Calculated properties

At the PBEsol level, IrB₂ (Pmmn, no. 59) (remark: without LO-TO splitting) shows a maximum zone-center phonon frequency (no LO-TO splitting) of 745 cm^-1.
At the SevenNet-l3i5 (machine-learned potential) level, Pb2AlNbO6 (Fm-3m) shows a shear modulus (VRH average) of 78.25 GPa, a modulus of elasticity (Hill average) of 203.4 GPa, a stiffness matrix element C11 of 253.2 GPa, a stiffness matrix element C12 of 127.0 GPa, a stiffness matrix element C44 of 90.38 GPa and an isotropic Poisson ratio (VRH) of 0.299.
At the PBEsol level, Al2Ge2O7 (C2/m) (at 9 GPa) shows a cell volume per atom of 10.3 Å³/atom. In the lab, Al2Ge2O7 (C2/c) at ambient pressure shows a volume of 11.39 Å³/atom (diffraction).
According to HSEsol, Au₃BrI₂ (Imm2, no. 44) has a theoretical minimum direct energy gap of 1.151 eV and a harmonic mean of the directional hole effective masses of 0.532 m_e.
At the HSE06 level, NbTa₃O₁₀ (Cm, no. 8) (-0.8% biaxial strain in the (001) plane) shows a theoretical minimum direct energy gap of 3.549 eV, an E(ε) − E(0) of 3.274 meV per atom and an average in-plane stress (σxx + σyy)/2 (tensile > 0) of -4.298 GPa.
At the r2SCAN level, TiScY₂O₆ (R-3, no. 148) shows a spectral reflectance at 589 nm of 15.38 %, a refractive index at 589 nm of 2.175, an extinction coefficient at 589 nm of 0.447, a refractive index at 193 nm of 2.576 and an extinction coefficient at 193 nm of 1.042.
According to HSE06@PBE, orthorhombic LuLaO₃ (-3.6% biaxial strain in the (100) plane) (remark: doubtful: a single step from semilocal orbitals may not be sound here) has a theoretical minimum direct energy gap of 7.348 eV. In the lab, unstrained LuLaO3 (perovskite, Pnma) shows an optical gap of 5.6 eV.
At the r2SCAN level, Nb₂TaCN₂ (P3m1, no. 156) shows an enthalpy of formation of -1.04 eV/atom.
According to PBEsol, Ni₃CuCa₈ (Pm, no. 6) has an enthalpy of formation of -0.10 eV/atom.
At the HSE06 level, Cu₇Hg (Fm-3m, no. 225) shows a theoretical energy gap of 0.00 eV.
At the r2SCAN level, PdSe (P63/mmc) shows a stiffness matrix element C13 of 99.49 GPa, a stiffness matrix element C33 of 172.4 GPa, a stiffness matrix element C44 of 12.56 GPa and an isotropic Poisson ratio (VRH) of 0.462.
According to HSE06, ZrLi₂Rb₂Se₄ (C222, no. 21) has a cell volume per atom of 30.6 Å³/atom.
According to LDA, VHfPtSe6 (P3m1) has a total magnetic moment per atom of 0.13 μB/atom.
According to PBE0, Zn₂Cd₃Se₃Te₂ (Cm, no. 8) (-2.25% uniaxial strain along [100]) has a theoretical minimum direct energy gap of 1.993 eV.
According to TASK, C38-type AlMnGe has a total magnetic moment per atom of 1.00 μB/atom. Experimentally, it has a net moment of 0.567 μB/atom (extrapolated to 0 K, by magnetisation measurements, on a single crystal).
According to rev-vdW-DF2, Bi₃SbS₃Te₃ (Pm, no. 6) has a cell volume per atom of 29.9 Å³/atom.
At the SevenNet-l3i5 (machine-learned potential) level, PtSnO₄ (Cmmm, no. 65) shows a lowest Γ-point phonon frequency excluding acoustic modes (imaginary reported as negative) of 76.21 cm^-1.
At the r2SCAN level, Co₃Si (P6₃/mmc, no. 194) (-1.5% uniaxial strain along [1-100]) shows a cell volume per atom of 10.1 Å³/atom.
At the MS0 level, Sn2SeTe (Cm) (-1% uniaxial strain along [100]) shows a harmonic mean of the directional hole effective masses of 0.137 m_e.
According to PBEsol, HfMo2TiO8 (P2/m) has a total magnetic moment per atom of 0.33 μB/atom.
At the MS0 level, SiGeC₂ (P3m1, no. 156) (at 2 GPa) shows an effective mass of electrons of 0.39 m_e.
According to MACE-MPA-0 (machine-learned potential), RhPdBaGe₂ (F222, no. 22) (F222 order) (remark: doubtful) has a relative energy E_rel (reference: I-4m2 ordering) of -13.25 meV per atom.
According to r2SCAN, AgYSrSe₃ (Cmcm, no. 63) (+1% biaxial strain in the (100) plane) has a harmonic mean of the directional hole effective masses of 0.481 m_e, an E(ε) − E(0) of 1.359 meV per atom and an average in-plane stress (σxx + σyy)/2 (tensile > 0) of 0.884 GPa.
According to r2SCAN, TaNiF₆ (Fm-3m, no. 225) has a calculated density of 4.569 g/cm3, a mean distance to the closest neighbouring atom of 1.961 Å, an a-axis lattice constant of 8.011 Å and an avg. NN distance at the Ni site (6 neighbors) of 2.059 Å.